Calculated properties

Cd4BeSTe4 (R3m); PBEsol; average volume per atom 29.7 Å^3/atom
ordered GaTe0.5Se0.5 (P3m1); rev-vdW-DF2 (remark: without LO-TO splitting); highest phonon wavenumber at q = 0 (without LO–TO splitting) 282 cm-1
ScPt5Sb (P4/mmm); HSE06; elastic stiffness c33 277.5 GPa; elastic stiffness c44 94.14 GPa; isotropic Poisson ratio (VRH) 0.319; vL (polycrystal) 4.396 km s⁻¹; vt (polycrystal) 2.268 km s⁻¹; θD from elastic constants 293.1 K
KCdCO3F (P-6m2); PBEsol; effective mass of electrons 0.41 m0
Mg3Pt3Ga2 (Immm); PET-OMat-S (machine-learned potential) (remark: without LO-TO splitting); highest phonon wavenumber at q = 0 (without LO–TO splitting) 327 cm-1
LaY2ScP4 (Imma), -0.75% biaxial strain in the (001) plane; PET-OMAD-S (machine-learned potential); average volume per atom 22.2 Å^3/atom
BaCa2Sn (Cmcm), -0.8% biaxial strain in the (001) plane; AM05; computed Eg 0.00 eV
CH4 (I-43m); mBJ; onset energy of strong light absorption (abs. coeff. 10/μm) 12.68 eV; power reflection coefficient at 589 nm 1.477 %; n(589 nm) 1.277; k at 589 nm 0.000; n(193 nm) 1.315; k at 193 nm 0.000
NbPt3 (Pm-3m), uniaxially strained by +1.5% along [001]; MACE-MPA-0 (machine-learned potential); energy relative to the unstrained structure 2.003 meV/atom; uniaxial stress σ (positive in tension) 2.660 GPa
Ge2MgS2Te (P-3m1); TASK; reciprocal of the direction-averaged inverse hole effective mass 0.270 m0
BaAgF6 (C2/m); PBEsol; heat of formation -2.03 eV atom⁻¹
RuRhCo6 (Pmm2); PBEsol; DOS near EF (about ±0.2 eV) 1.133 states/eV per atom; spin polarization around the Fermi energy -10.36 %; maximum local spin moment 1.636 μ_B
YAu4Mg2 (I4/mmm); r²SCAN; heat of formation -0.74 eV atom⁻¹
GdAgOSe (P4/nmm); PBEsol+U; average volume per atom 18.0 Å^3/atom
RhAl3 (P63/mmc); LDA; average volume per atom 14.9 Å^3/atom
Ta2NbW8 (C2/m); MACE-MPA-0 (machine-learned potential); heat of formation -0.07 eV atom⁻¹
URh2Si2 (I4/mmm), (110) plane strained biaxially by +1.2%; optB86b-vdW; magnetization M 0.00 Bohr magnetons per atom
La2Pt2CuAuZn4 (P-4m2), uniaxially strained by +0.75% along [110]; r²SCAN; length of lattice vector a 4.169 Å; cell parameter along the c axis 11.17 Å; ρ 10.18 g/cm^3; mean NN distance 2.681 Å; shortest Cu–neighbor distance in the first coordination shell 2.542 Å; longest Cu bond length in the first coordination shell 2.542 Å
BiO2 (Fm-3m); MACE-MPA-0 (machine-learned potential); ΔE relative to the rutile structure 81.72 meV/atom
YScAl6 (P4/mmm); N12; computed Eg 0.00 eV
LiNiI4 (P2/m); LDA; DOS near EF (about ±0.2 eV) 0.749 states/eV per atom; spin polarization around the Fermi energy 10.36 %; maximum local spin moment 0.514 μ_B
CoPdCu4Zn6 (I4/mmm); AM05 (remark: doubtful: it includes the strain energy of another functional's geometry); heat of formation -0.15 eV atom⁻¹
SrCuGe3 (I4mm); PET-OMAD-S (machine-learned potential); elastic stiffness c44 33.73 GPa; isotropic Poisson ratio (VRH) 0.325; vL (polycrystal) 4.033 km s⁻¹; vt (polycrystal) 2.053 km s⁻¹; θD from elastic constants 254.3 K
thortveitite (Sc2Si2O7) (C2/m), under 2.5 GPa pressure; HSE06; computed Eg 6.44 eV
Fe3Ge (Pm-3m), (001) plane strained biaxially by +1%; r²SCAN; ρ 8.050 g/cm^3; mean NN distance 2.587 Å; shortest Ge–neighbor distance in the first coordination shell 2.587 Å; longest Ge bond length in the first coordination shell 2.617 Å; εzz (z normal to the (001) plane) -1.354 %
Nb5Pd (P4/mmm); LDA; DOS near EF (about ±0.2 eV) 1.101 states/eV per atom
AgGaO2 (Pna21), sheared by +5.4% between the [001] and [010] axes; HSE06; onset energy of strong light absorption (abs. coeff. 10/μm) 4.332 eV; power reflection coefficient at 589 nm 12.07 %; n(589 nm) 2.059; k at 589 nm 0.092; n(193 nm) 1.968; k at 193 nm 0.448
Zr3W2 (I4/mmm), uniaxially strained by -1.6% along [001]; HSE03; DOS near EF (about ±0.2 eV) 1.089 states/eV per atom; energy relative to the unstrained structure 1.676 meV/atom; uniaxial stress σ (positive in tension) -1.335 GPa
Ga6N2P3Sb (Pm); OFR2; power reflection coefficient at 589 nm 31.88 %; n(589 nm) 3.434; k at 589 nm 0.709; n(193 nm) 1.677; k at 193 nm 2.625
Mg3Nb6O11 (P-3m1), (0001) plane strained biaxially by -2.25%; HSE06; length of lattice vector a 5.888 Å; cell parameter along the c axis 7.567 Å; ρ 5.893 g/cm^3; mean NN distance 2.016 Å; shortest O–neighbor distance in the first coordination shell 1.954 Å; longest O bond length in the first coordination shell 2.193 Å; vs experiment: unstrained Mg3Nb6O11 (P-3m1): a = 6.042, c = 7.468 Å (diffraction)
Y2Ag2Cd3 (C2/m), using the Y2Ag2Al3 cell parameters; r²SCAN; DOS near EF (about ±0.2 eV) 0.652 states/eV per atom
CoFe7 (Fm-3m); r²SCAN; magnetization M 2.68 Bohr magnetons per atom